NaSc2NbO6 (P4mm) by DFT (PBE) → density 3.791 g/cm³, mean distance to the nearest neighbour 2.017 Å, lattice constant a 3.870 Å, lattice constant c 8.826 Å, mean distance from the Sc site to its first shell of neighbours 2.089 Å
ordered InP0.5As0.5 (Pmn21), +0.5% uniaxial strain along [100] by DFT (PBE) → lattice constant a 4.305 Å, lattice constant b 8.584 Å, lattice constant c 6.035 Å, density 4.997 g/cm³, mean distance to the nearest neighbour 2.600 Å, shortest distance from In to its first shell of neighbours 2.579 Å
hexagonal close-packed tantalum metal by revPBE (remark: doubtful: it includes the strain energy of another functional's geometry) → energy relative to the bcc structure 276.7 meV/atom
C2Ge2PbSi3 (Pmm2) by PET-MAD-S 1.6 (machine-learned potential) (remark: without LO-TO splitting) → top optical phonon 945 cm⁻¹
Ag3AuIn2 (P-6m2) by revPBE → density of states within about 0.2 eV of the Fermi level 0.229 states/eV per atom
lanthanum niobate (I41/a), +1.5% biaxial strain in the (001) plane by DFT (PBE) → strain normal to the (001) plane -1.295 %
VSn3S6Se2 (P2/m), +1.6% biaxial strain in the (001) plane by PBE+D3(BJ) → density of states within about 0.4 eV of the Fermi level 0.377 states/eV per atom, spin polarisation near the Fermi level 48.04 %, largest spin moment on one atom 0.858 μB, energy relative to the unstrained cell 4.211 meV/atom, mean in-plane stress, positive in tension 1.791 GPa
AgBrClNa (R3m), +2% biaxial strain in the (0001) plane by DFT (PBE) → lowest optical phonon at the zone centre (negative if imaginary) 50.87 cm⁻¹, mean electronic relative permittivity 3.626
La2NiO6Ti (P4/mmm) by DFT (PBE) → net moment 0.0 μB per atom
FeCoB2 (Pmn21) by revPBE → density of states within about 0.2 eV of the Fermi level 0.584 states/eV per atom, spin polarisation near the Fermi level -65.24 %, largest spin moment on one atom 1.295 μB
δ-AuSn (P63/mmc) by DFT-LDA → density of states within about 0.2 eV of the Fermi level 0.332 states/eV per atom, mean Fermi velocity 11.45 10⁵ m/s
Si4TaTi3 (Pmmm), -1% uniaxial strain along [001] by DFT (PBEsol) → lattice constant a 3.571 Å, lattice constant b 4.334 Å, lattice constant c 7.482 Å, density 6.266 g/cm³, mean distance to the nearest neighbour 2.578 Å, shortest distance from Si to its first shell of neighbours 2.558 Å
Ga6P2As3Sb (Cm), +2.25% shear strain between [100] and [010] by r2SCAN meta-GGA → energy relative to the unstrained cell 1.477 meV/atom, shear stress 0.915 GPa
Al6Ir5Rh (P4/mmm) by MACE-MPA-0 (machine-learned potential) → bulk modulus 253 GPa
AgAl (R-3m) by DFT (PBEsol) → density of states within about 0.2 eV of the Fermi level 0.347 states/eV per atom, mean Fermi velocity 9.203 10⁵ m/s
tetragonal zirconium dioxide, +2.4% biaxial strain in the (001) plane by CHGNet 0.3.0 (machine-learned potential) (remark: without LO-TO splitting) → top optical phonon 605 cm⁻¹ [observed: unstrained ZrO2 (tetragonal, P42/nmc): highest zone-centre phonon = 648 cm⁻¹ (powder, Raman spectroscopy)]
Mo3Se4Te4W (Pm), +2.25% biaxial strain in the (001) plane by rev-vdW-DF2 → mean in-plane stress, positive in tension 3.683 GPa
GaN (P63/mmc), at 10 GPa by DFT (PBEsol) → bulk modulus 221 GPa [observed: GaN (wurtzite, P63mc): bulk modulus = 187 GPa (high-pressure X-ray diffraction)]
germania (C2221) by PET-MAD-S 1.6+D3(BJ) (machine-learned potential) → volume 16 Å³ per atom [observed: GeO2 (P42/mnm): volume = 9.21 Å³/atom (diffraction)]
Li2AuGe (F-43m), +1.6% uniaxial strain along [001] by DFT (PBEsol) → volume 15 Å³ per atom [observed: unstrained Li2AuGe (F-43m): volume = 14.68 Å³/atom (diffraction)]
potassium hexabromoselenate (Fm-3m), -1% uniaxial strain along [110] by DFT (PBE) (remark: doubtful) → hole mass (harmonic mean over directions) 1.141 m_e
BiLi (P4/mmm), at 1 GPa by r2SCAN meta-GGA → mean Fermi velocity 14.35 10⁵ m/s
HfZrTi2Si4 (Pmmm) by DFT (PBEsol) → energy of formation -0.6 eV per atom
CoMnSeTe (P3m1), +1.5% uniaxial strain along [0001], other dimensions held by PET-OMat-S (machine-learned potential) → energy relative to the unstrained cell 1.068 meV/atom, uniaxial stress, positive in tension 1.208 GPa
Al2LaO6Sc (Imm2), +1% uniaxial strain along [001] by PET-OMat-S (machine-learned potential) → volume 11 Å³ per atom
indium monoselenide (I4/mcm) by DFT (PBE) → calculated band gap 0.0 eV [observed: InSe (γ): band gap = 1.25 eV (direct, bulk)]
C15 CaPd2 (Fd-3m), at 1.5 GPa by DFT (PBE) → lattice constant a 7.700 Å, density 7.359 g/cm³, mean distance to the nearest neighbour 2.879 Å [observed: CaPd2 (Fd-3m) at ambient pressure: a = 7.665 Å (powder)]
SbTe3Tl3 (R3m), +4.5% shear strain between [0001] and [11-20] by r2SCAN+rVV10 → calculated band gap 0.4 eV
MnAl2O4 (Fd-3m), on the lattice of MnV2O4 by DFT-LDA → net moment 0.7 μB per atom
Al3Cu (R-3m) by DFT (PBEsol) → density of states within about 0.2 eV of the Fermi level 0.412 states/eV per atom, mean Fermi velocity 9.190 10⁵ m/s
Ni3Co3Al2 (P-6m2), on the lattice of Ir3Co3Al2 by DFT (PBEsol) → density of states within about 0.2 eV of the Fermi level 1.537 states/eV per atom, spin polarisation near the Fermi level -77.13 %, largest spin moment on one atom 1.344 μB
B1 magnesium sulphide, -1% biaxial strain in the (001) plane by DFT (PBEsol) → lowest optical phonon at the zone centre (negative if imaginary) 227.4 cm⁻¹, mean electronic relative permittivity 5.538, long-wavelength refractive index (mean over directions) 2.353, birefringence (extraordinary less ordinary index) 0.009 [observed: unstrained MgS (Fm-3m): refractive index = 2.271 (at 589 nm, 298 K); unstrained MgS (rock-salt, Fm-3m): electronic permittivity = 5.11]